First-principles data

Crystal; Symmetry; System; Theory; Remark; Result; measured
BaIrPb; P4/nmm, tetragonal; at a pressure of 6 GPa; r²SCAN; -; "power reflection coefficient at 589 nm 51.57 %; n(589 nm) 3.025; k at 589 nm 2.964; n(193 nm) 1.832; k at 193 nm 1.919"; -
MgS4Sc2; R-3m, rhombohedral; -; PET-OMat-S+D3(BJ) (machine-learned potential); -; bulk modulus 35 GPa; -
C2H3AuClN; P21/m, monoclinic; at a pressure of 2 GPa; HSE06+D3(BJ); -; theoretical band gap E_g 4.08 eV; -
KSe2V; P63/mmc, hexagonal; -; MACE-MPA-0 (machine-learned potential); -; V/N 23.3 Å³/atom; -
CF4; Fdd2; -; DFT-LDA; doubtful: it includes the strain energy of another functional's geometry; formation enthalpy -2.06 eV per atom; -
CH5NS2; Pc; at 4 GPa; DD-RSH-CAM; -; theoretical band gap E_g 3.29 eV; -
L21 AlCo2Mn; -; -; HSE12; -; "electronic density of states near the Fermi level (within about 0.2 eV) 0.233 states/eV per atom; spin polarization ratio near the Fermi energy 0.96 %; highest spin magnetic moment among all atomic sites 4.108 μB"; -
CrNb4; I4/m, tetragonal; -; optB88-vdW; -; electronic density of states near the Fermi level (within about 0.2 eV) 1.241 states/eV per atom; -
pyrite-type SiO2; Pa-3; -; r²SCAN; -; formation enthalpy -2.48 eV per atom; SiO2 (phase not stated): formation enthalpy -3.147 eV/atom (298 K, crystalline)
Ti2CoAl5; P4/mmm; -; DFT-LDA; doubtful; formation enthalpy -0.45 eV per atom; -
La2Cr2CSi2; I4/mmm; at 2 GPa; r²SCAN; -; change in cell volume -4.204 %; -
AgPt2Ru3; Cm, monoclinic; (001) in-plane biaxial strain of -0.5%; r²SCAN; -; "electronic density of states near the Fermi level (within about 0.2 eV) 1.063 states/eV per atom; elastic strain energy 1.156 meV per atom; average in-plane normal stress (+ tensile, − compressive) -2.535 GPa"; -
Cu2GeHgSe2Te2; C2, monoclinic; -; HSE; doubtful; theoretical min. direct gap 0.407 eV; -
AgAlO2; Pna21, orthorhombic; (001) in-plane biaxial strain of +1%; PET-MAD-S 1.6+D3(BJ) (machine-learned potential); -; V/N 12.7 Å³/atom; unstrained AgAlO2 (Pna21): volume 12.73 Å³/atom (diffraction)
AuOSY; Cmme, orthorhombic; (001) in-plane biaxial strain of +1%; HSE; -; effective mass of electrons 0.74 m0; -
Co5Sb2Y2; P4/mmm, tetragonal; -; PBEsol+SOC; -; "electronic density of states near the Fermi level (within about 0.2 eV) 0.933 states/eV per atom; highest spin magnetic moment among all atomic sites 1.381 μB; largest magnitude of the atomic orbital moment μ_L 0.068 μB"; -
BaCl2HgO2Pb; Cm, monoclinic; -; GGA-PBEsol; doubtful: two programs disagree under PBEsol; hole effective mass m_h* harmonically averaged over directions 2.271 m0; -
BeHg3STe3; Pmm2, orthorhombic; -; PET-OMAD-S (machine-learned potential); -; formation enthalpy -0.18 eV per atom; -
Be2Zn2STe3; R3m; -; HSE; -; bulk modulus 59 GPa; -
FeMgSc2; P4/mmm, tetragonal; (001) in-plane biaxial strain of +1%; SevenNet-0 (machine-learned potential); without LO-TO splitting; highest-frequency Γ mode without LO–TO splitting 196 cm^-1; -
P4SO6; P21/c; at 1 GPa; r2SCAN+rVV10; -; V/N 14.9 Å³/atom; -
ordered Rb2Zn0.5Cd0.5Si0.5Sn0.5; Cm, monoclinic; -; MGGAC; -; theoretical min. direct gap 0.779 eV; -
NiSc; Pm-3m; -; PET-OMat-S (machine-learned potential); -; V/N 15.8 Å³/atom; volume 15.94 Å³/atom (diffraction)
H3CdSCl3; Pm; -; PET-MAD-S 1.6+D3(BJ) (machine-learned potential); -; V/N 17.6 Å³/atom; -
Sc6ZrTi; Pmm2; -; MACE-MPA-0 (machine-learned potential); -; "polycrystalline shear modulus in the Voigt-Reuss-Hill approximation 42.09 GPa; VRH-averaged elastic modulus E 101.3 GPa; Poisson's ratio (Hill) 0.203; polycrystalline P-wave velocity 5.490 km s⁻¹; transverse sound velocity v_t of the polycrystalline aggregate 3.350 km s⁻¹; Debye temperature derived from elastic moduli 389.4 K"; -
V7Cr6; R-3m; -; r²SCAN; -; V/N 12.7 Å³/atom; -
Pb3S9SrTa2; P-3m1, trigonal; -; HSE; -; formation enthalpy -0.82 eV per atom; -
ordered Hf0.5Zr0.5SeTe; P-3m1, trigonal; (0001) in-plane biaxial strain of -1%; r2SCAN+D3(BJ); -; V/N 27.7 Å³/atom; -
Al4As4B3P3; R3m, rhombohedral; uniaxial ε_[0001] = +1.5%, ε_⊥ = 0; SCAN; -; effective mass of electrons 0.32 m0; -
Ne; Im-3m, cubic; (001) in-plane biaxial strain of +1%; DFT-LDA; doubtful; hole effective mass m_h* harmonically averaged over directions 3.714 m0; -
Zr2V3Mo2; R-3m; -; vdW-DF2; -; electronic density of states near the Fermi level (within about 0.2 eV) 1.394 states/eV per atom; -
L12 FePt3; Pm-3m, cubic; (001) in-plane biaxial strain of -1.6%; GGA-PBEsol; not the ground state; "electronic density of states near the Fermi level (within about 0.2 eV) 1.198 states/eV per atom; average electron speed at the Fermi level 3.046 10⁵ m/s; spin polarization ratio near the Fermi energy -41.31 %; highest spin magnetic moment among all atomic sites 3.165 μB; elastic strain energy 8.188 meV per atom; average in-plane normal stress (+ tensile, − compressive) -5.809 GPa"; unstrained FePt3 (Cu3Au type, Pm-3m): ordered moment 3.3 μB (for Fe, atomically ordered, neutron diffraction)